Simulation summary

Formula  Symmetry  Theory  Atomic volume [Å³ per atom]  experiment
HfIrPt  Cmcm  r2SCAN  16  -
BaNiZnGa$_{2}$  P4/mmm  r2SCAN  21  -
C16H13IN2S  P-1  r2SCAN+rVV10  11  -
GdSiBO$_{5}$  P3$_{1}$  r2SCAN  11  -
Li4EuN2  I41/amd  r2SCAN  13  -
MgPtSi  Pnma  r2SCAN  16  -
LiPt$_{3}$B  P-62m  r2SCAN  14  volume = 13.63 Å³/atom (diffraction)
VCuGe2  P4/nmm  r2SCAN  14  -
Fe$_{7}$Co  P4/mmm  r2SCAN  12  -
Co5HoP3  Pnma, #62  r2SCAN  12  -
Ca$_{3}$Sn$_{4}$  Immm  r2SCAN  31  -
Sc$_{3}$AuSi$_{3}$  Pnma  r2SCAN  18  -
Rb3SeI  Pnma  r2SCAN+rVV10  44  -
germanium(IV) oxide (GeO$_{2}$)  C222$_{1}$  r2SCAN  16  GeO2 (P42/mnm): volume = 9.21 Å³/atom (diffraction)
C10H4Br2O3  P21/c  r2SCAN+rVV10  12  -
Nb$_{3}$VC$_{2}$As$_{2}$  P3m1  r2SCAN  14  -
Mg$_{2}$AgAl  Amm2  r2SCAN  19  -
Sn(OH)Br  C2/m  r2SCAN+rVV10  18  -
LaRh$_{4}$Zn$_{8}$  I4/mmm  r2SCAN  16  -
Zr$_{5}$Sn$_{3}$Se  P6$_{3}$/mcm  r2SCAN  22  -
KIr(HF$_{2}$)F$_{4}$  P1  r2SCAN  14  -
Ag$_{2}$F$_{3}$  C2/c  r2SCAN  15  -
RbAuCl$_{2}$  R-3m  r2SCAN+rVV10  41  -
Pt5Cu4Al  P4/mmm  r2SCAN  14  -